Computed values

formula, space group, case, expt., functional, remark, result
Zn2SI2, No. 156, (11-23)-oriented surface, -, r2SCAN+rVV10, perhaps lowered by a distortion, surface formation energy 0.14 J m⁻²
LiCu3Ti2O6, No. 12, -, -, vdW-DF-cx, -, magnetic moment per atom 0.00 Bohr magnetons per atom
CeHfO2N, No. 33, -, -, r2SCAN, -, magnetic moment per atom 0.00 Bohr magnetons per atom
CsK2Sb (potassium cesium antimonide), No. 164, (0001)-oriented surface, "CsK2Sb (Fm-3m): ionisation energy 1.93 eV (film, photoemission spectral response); CsK2Sb (cubic, Fm-3m): electron affinity 1.1 eV (p-type)", r2SCAN+rVV10, -, semilocal electron affinity χ = E_vac − E_C 1.09 eV; ionization potential (semilocal DFT) 1.87 eV
NiPt3Zn4, Cmmm, (011) surface, -, "RPA, on RPBE's structures", -, E_ads(H) from the RPA -0.25 eV
Ba9Fe3N10, No. 176, -, -, r2SCAN, -, calculated bandgap energy 0.33 eV
WMoSe4, Pmma, -, -, HSE06+D3, -, volume per atom 19.2 Å³ per atom
SrO (strontia), No. 194, -, "SrO (Fm-3m): smallest direct gap 5.79 eV (at X, at an unstated temperature, by optical measurements, on a single crystal)", HSE06, -, calculated minimum direct energy gap 4.95 eV